1. C15 TaV2 (Fd-3m): r2SCAN+D3(BJ)+SOC V/N 14.6 Å³ per atom; vs measured: volume = 15.29 Å³/atom (diffraction)
2. Au2SO4 (Fddd): r2SCAN+D4 (remark: doubtful) directional harmonic mean hole mass ⟨1/m_h*⟩⁻¹ 1.220 m_0
3. monoclinic BaSrTi2O6 (BST50) (Cm), (001)-plane biaxial strain: -1.5%: DFT (PBE) electron effective mass 0.66 m_0
4. rhombohedral lead tin iodide (PbSnI4) (R-3m), (0001)-plane biaxial strain: +1%: rev-vdW-DF2 electron effective mass 0.34 m_0
5. trigonal gold lead hafnium oxide (Au2PbHfO4) (P-3m1), constrained to the Ag2PbHfO4 lattice: DFT (PBE) (remark: doubtful) average DOS within approximately ±0.2 eV of the Fermi level 0.182 states/eV per atom
6. HfTiN2 (P4/mmm), -1% biaxial strain in the (001) plane: PET-OMAD-S (machine-learned potential) min. optical phonon freq. at Γ (imag. as negative) 200.9 cm-1
7. tetragonal Zn2SSe (P-4m2): DFT-LDA calculated energy band gap 1.60 eV
8. monoclinic intermetallic ZrNbNi2 (Pm): DFT (PBEsol) average distance from the Nb site to its 7 nearest neighbors 2.626 Å